- LaScOTe2 [P4/nmm]: DFT (r2SCAN) volume 26 Å3/atom
- NiAs-type BaO [P63/mmc]: DFT (r2SCAN) volume 21 Å3/atom
- trigonal Cd2HgZnTe4 [P3m1]: BLYP volume 37 Å3/atom
- tetragonal SrPd2As2 [I4/mmm]: DFT (r2SCAN) volume 20 Å3/atom
- tetragonal tantalum monoxide [P4/nmm], +1.2% uniaxial strain along [001]: AM05 volume 11 Å3/atom; vs experiment: unstrained TaO (Fm-3m): volume 10.50 Å³/atom (diffraction)
- rhombohedral In5AlP2As4 [R3]: DFT-PBEsol volume 26 Å3/atom
- tetragonal Mg2Zn3Te5 [I4/mmm]: MACE-MPA-0 (machine-learned potential) volume 25 Å3/atom
- rhombohedral Sn5Ge2Si3 [R3m]: DFT (r2SCAN) volume 28 Å3/atom
- monoclinic PdCu2 [C2/m], at 2 GPa: DFT (r2SCAN) volume 13 Å3/atom
- Nb4PdAg [Cmmm]: optB88-vdW volume 17 Å3/atom
- CaSnSb2O8 [Cmmm]: DFT-PBEsol (remark: doubtful: it relaxed to a cell whose proportions differ from the given one's by over 8%) volume 13 Å3/atom
- trigonal Y3AsBi2 [P-3m1]: DFT (LDA) volume 27 Å3/atom
- monoclinic CdMg3ZnS2Te3 [Cm], -2.4% biaxial strain in the (001) plane: PBEsol+D3 volume 27 Å3/atom
- cubic TiCu3 [Fm-3m]: DFT-PBEsol volume 12 Å3/atom
- cubic Sc2RuNi [Fm-3m]: WC volume 16 Å3/atom
- monoclinic PtPdS4 [P21/c]: r²SCAN+rVV10 volume 20 Å3/atom
- cubic NaKSe [F-43m]: DFT-PBEsol volume 32 Å3/atom; vs experiment: NaKSe (Pnma): volume 28.00 Å³/atom (diffraction)
- hexagonal CsNdS2 [P63/mmc], at 1 GPa: DFT-PBEsol volume 29 Å3/atom
- KMgAsCl6 [P312]: PBEsol+D3 volume 26 Å3/atom
- monoclinic ZnCd2Se3 [Cc]: DFT (r2SCAN) volume 27 Å3/atom
- CaAuHg3 [I4mm]: HSE12s volume 25 Å3/atom
- tetragonal MgGa2GeN4 [I-4]: DFT (r2SCAN) volume 12 Å3/atom
- orthorhombic Ti2Al3 [Fdd2]: DFT (r2SCAN) volume 16 Å3/atom
- triclinic AgGaCl3Br [P1], +2% uniaxial strain along [100]: DFT (r2SCAN) volume 30 Å3/atom
- ZrTaC [P21/m]: SevenNet-0 (machine-learned potential) volume 15 Å3/atom
- monoclinic Ba4AlGaTe8 [Pm]: GAM volume 40 Å3/atom
- tetragonal MgCu2SnSe4 [I-4]: DFT (r2SCAN) volume 24 Å3/atom
- cubic vanadium disulfide [Pa-3]: hybrid DFT (HSE06) volume 17 Å3/atom
- Pb5SnTe6 [C2/m]: r²SCAN+rVV10 volume 34 Å3/atom
- cubic copper aluminate [Fd-3m]: MACE-MPA-0 (machine-learned potential) volume 10 Å3/atom; vs experiment: volume 9.33 Å³/atom (diffraction)
- 3R-cuprous aluminate: MS-PBEl volume 10 Å3/atom; vs experiment: volume 10.04 Å³/atom (diffraction)
- CoSi [C2/m]: DFT (r2SCAN) volume 11 Å3/atom